{"formula": "K2Mo3As3", "sg": "P-6m2", "case": "Ge substituting for As (site 1 of 2), 1 in 12", "xc": "DFT-LDA", "DOS within ~0.4 eV of E_F [states/eV per atom]": 0.559}
{"formula": "SrAlVO5", "sg": "C2/c", "case": "neutral O vacancy (4-fold site), 32-atom cell, from the pure elements", "xc": "HSE", "remark": "doubtful: it includes the strain energy of another functional's geometry", "formation energy [eV]": 4.71}
{"formula": "MnPdTe₄", "case": "slab cut parallel to the (010) plane, ~8 Å slab cut parallel to {11-20} of the hexagonal parent structure, with Ni occupying the outermost Mn sites", "xc": "r²SCAN", "workfunction [eV]": 4.80}
{"formula": "Ca₂ScBiO₆", "sg": "#14", "case": "Sb atom occupying a Bi lattice site, 1-in-4 replacement", "xc": "r²SCAN", "cell length a [Å]": 5.550, "lattice parameter b [Å]": 5.738, "unit cell dimension c [Å]": 9.701, "average distance from the dopant site to its 6 nearest neighbors [Å]": 2.002, "volume change per atom [%]": -1.335}
{"formula": "CsMo₃Te₃", "sg": "#176", "case": "(10-10) surface plane, 8.7 Å thick layer", "xc": "r²SCAN", "computed band gap [eV]": 0.00}
{"formula": "BaPt₂", "sg": "#227", "case": "Cu atom occupying a Pt lattice site, 1-in-16 replacement", "xc": "PET-OMat-S (machine-learned potential)", "substitution energy [eV]": 0.96}
{"formula": "La₃PSe₂", "sg": "#12", "xc": "HSE", "DOS within ~0.4 eV of E_F [states/eV per atom]": 0.361}
{"formula": "CaIn₂TeS₃", "sg": "#5", "xc": "r²SCAN", "conduction-band effective mass [m_0]": 0.42}
{"formula": "PtCuAl₆", "sg": "#47", "case": "Cd atom occupying an Al lattice site (site 1 of 3), 1-in-24 replacement", "xc": "DFT-LDA", "remark": "doubtful: it includes the strain energy of another functional's geometry", "substitution energy [eV]": 0.64}
{"formula": "ZrAu", "sg": "#123", "xc": "GGA-PBEsol", "DOS within ~0.2 eV of E_F [states/eV per atom]": 1.057, "Fermi velocity averaged over the Fermi surface [10⁵ m/s]": 5.352}
{"formula": "Sn₂PbTeO₄Br₂", "sg": "#38", "xc": "MACE-MPA-0 (machine-learned potential)", "remark": "doubtful: the cell and its end members may not have kept one structure", "E_mix (ref. Pb₃TeO₄Br₂ and Sn₃TeO₄Br₂, both Amm2) [meV/atom]": 7.113}
{"formula": "CdI2", "case": "sheet", "xc": "r2SCAN+rVV10", "ionization potential (IP) [eV]": 6.64}
{"formula": "RbSc₅Te₄Se₄", "sg": "#8", "xc": "HSE", "remark": "doubtful: it includes the strain energy of another functional's geometry", "E_mix (ref. RbSc₅Te₈ and RbSc₅Se₈, both C2/m) [meV/atom]": 13.98}
{"formula": "Sc4HfN4", "sg": "R-3m", "case": "(10-11) surface, 11.0 Å film", "xc": "HSE", "remark": "doubtful: it includes the strain energy of another functional's geometry", "surface formation energy [J/m²]": 2.33}
{"formula": "Mg4AgIn5", "sg": "P4/mmm", "case": "(110) surface, 6.8 Å film", "xc": "HSE", "remark": "doubtful", "workfunction [eV]": 3.92}
{"formula": "YTaN₂O", "sg": "#26", "case": "neutral N vacancy (site 1 of 2), 40-atom host supercell", "measured": "undoped YTaN2O (alloy, Pnma): band gap = 2.1 eV (diffuse reflectance)", "xc": "TM", "computed largest energy gap near the Fermi level [eV]": 1.258, "computed highest occupied to lowest unoccupied eigenvalue gap [eV]": 0.000}
{"formula": "La7Pt28Al19Sn2", "sg": "P-1", "case": "middle pair", "xc": "GGA-PBEsol", "DOS within ~0.4 eV of E_F [states/eV per atom]": 0.318, "pair association energy (negative favors association) [eV]": -0.042}
{"formula": "Ta₁₁Ru", "sg": "#12", "case": "neutral O interstitial, in the tantalum-rich limit, using a cell of 24 atoms", "xc": "GGA-PBEsol", "formation energy [eV]": -3.61}
{"formula": "Ga₂AlAs₃", "sg": "#119", "case": "Si atom occupying a Ga lattice site, -1.2% biaxial strain in the (001) plane, 1/10 doping", "xc": "DFT-LDA", "remark": "doubtful: it includes the strain energy of another functional's geometry", "substitution energy [eV]": 1.42}
{"formula": "Ca2PdPtO6", "sg": "P312", "xc": "DFT-LDA", "volume per atom [Å^3/atom]": 13.1}
{"formula": "Cs2Sr2PAs", "sg": "P4mm", "case": "Si substituting for As, 25% Si", "xc": "GGA-PBEsol", "remark": "doubtful: differences from other cells or methods may come from unequal k-meshes, smearings or other settings", "largest atomic spin magnetic moment [μ_B]": 0.442}
{"formula": "Pt4Se3S", "sg": "Pm-3m", "xc": "SevenNet-l3i5 (machine-learned potential)", "compression modulus [GPa]": 138}
{"formula": "GeSi₆C", "sg": "#38", "case": "neutral Si vacancy (next to 1 C), 64-atom supercell, referenced to the pure elements", "xc": "DFT-LDA", "remark": "doubtful: it includes the strain energy of another functional's geometry", "formation energy [eV]": 2.30}
{"formula": "V₆IrNi", "sg": "#200", "case": "Mn atom occupying a Ni lattice site, 1-in-4 replacement", "xc": "GGA-PBEsol", "substitution energy [eV]": -0.21}
{"formula": "Zr₆NO₂", "sg": "#58", "case": "(001) surface plane, 19.4 Å thick layer", "xc": "HSE", "computed band gap [eV]": 0.00}
{"formula": "Ge10Si5C", "sg": "Pm", "case": "neutral Si-on-C antisite, 64-atom cell", "xc": "GGA-PBEsol", "DOS within ~0.4 eV of E_F [states/eV per atom]": 0.096}
{"formula": "Hf₂CuGa", "sg": "#225", "case": "Co atom occupying a Cu lattice site, 25% Co substitution", "xc": "r2SCAN-L", "remark": "doubtful: the cells may differ in a second way, such as a distortion that only some of them made, so their differences needn't come from the stated change", "DOS within ~0.4 eV of E_F [states/eV per atom]": 0.620}
{"formula": "W₂S₃Te", "sg": "#10", "xc": "r2SCAN+D3(BJ)", "cell length a [Å]": 5.600, "lattice parameter b [Å]": 3.256, "unit cell dimension c [Å]": 13.03}
{"formula": "CuB₂C₈N₈", "case": "P atom occupying a N lattice site (site 1 of 3) in a sheet, 1-in-8 replacement", "xc": "HSE", "cell length a [Å]": 7.187, "lattice parameter b [Å]": 13.30, "thickness between the outermost atoms [Å]": 10.27, "d_avg (doped site to nearest atom) [Å]": 1.538, "per-atom area change ΔA/A_0 [%]": -0.070}
{"formula": "SrMn₂F₆", "sg": "#162", "xc": "HSE", "cell length a [Å]": 5.567, "unit cell dimension c [Å]": 5.171, "volumetric mass density [g/cm^3]": 3.727, "mean NN distance [Å]": 2.160, "minimum nearest-neighbour distance [Å]": 2.123}
{"formula": "martensitic NbCo₂Sn", "case": "neutral Sn vacancy (14-fold site), 32-atom supercell, referenced to the pure elements", "xc": "TM", "remark": "doubtful: it includes the strain energy of another functional's geometry", "formation energy [eV]": 3.17}
{"formula": "Fe₇Ni₂", "case": "slab cut parallel to the (0001) plane, ~7 Å thick ({111} of the parent cubic lattice), outermost Fe replaced by Mn", "xc": "DFT-LDA", "workfunction [eV]": 4.00}